Pt2Mo-type MoNi2 (Immm), +2% biaxial strain in the (001) plane | DFT (PBE) | mean atomic volume: 12.6 A^3/atom
B19 WIr (Pmma), +3.38% shear strain between [001] and [010] | r2SCAN meta-GGA | electronic density of states near the Fermi level (within about 0.2 eV): 0.593 states/eV per atom | average band velocity magnitude at EF: 5.902 10⁵ m/s | strain energy: 8.669 meV/atom | shear component of the stress tensor: 5.467 GPa
Li6PbO5 (I4mm) | DFT (PBE) | CBM effective mass: 0.53 m0
MgAgC₂ (P-6m2), at 6 gigapascals | PET-MAD-S 1.6 (machine-learned potential) | mean atomic volume: 13.2 A^3/atom
BN (P-6m2), initial structure: P-6m2 | GW (G0W0@PBE) | calculated Eg^dir: 5.875 eV [expt.: BN (hexagonal (layered), P63/mmc): smallest direct gap 6.42 eV (film, 300 K, photocurrent excitation spectroscopy)]
LiCr₂InF₈ (I422), (001) plane strained biaxially by +2.4%, remaining dimensions unchanged | DFT (PBE) | highest spin magnetic moment among all atomic sites: 3.657 μ_B | strain energy: 4.412 meV/atom | ⟨σ∥⟩ (tension positive): 2.990 GPa
La-123 (Ba₂LaCu₃O₇), biaxial ε∥ = +3%, (001) plane | DFT (PBEsol) | mean atomic volume: 14.1 A^3/atom
ScY₂AlO₆ (R3) | DFT (PBE) | theoretical density: 4.648 g cm⁻³ | average nearest-neighbor distance: 2.032 Å | lattice parameter a: 5.427 Å | unit-cell edge length c: 14.53 Å | mean Y-site bond distance (CN = 6): 2.296 Å